In experiments on unstrained MnCo2Ge (Fm-3m), a = 5.749 Å. When MnCo2Ge (Fm-3m, no. 225) (biaxial ε_∥ = -2%, (111) plane) is calculated with DFT (PBEsol), the unit-cell edge length a is 5.605 Å, the ρ is 9.267 g/cm^3, the mean nearest-neighbour distance is 2.407 Å, the shortest Co nearest-neighbour distance is 2.407 Å, the longest Co bond length in the first coordination shell is 2.487 Å and the relative change in the (111) interplanar spacing is 1.388 %.
When Mo2Co3Al (Cmmm, no. 65) is calculated with vdW-DF2, the mean atomic volume is 13.3 Å^3/atom.
When MgInMnCl6 (P312) is calculated with MACE-MPA-0 (machine-learned potential), the E_form is -1.38 eV/atom.
We ran hybrid DFT (HSE06) on RhNi3Al4 (P4/mmm, no. 123) and found that its calculated band gap is 0.00 eV.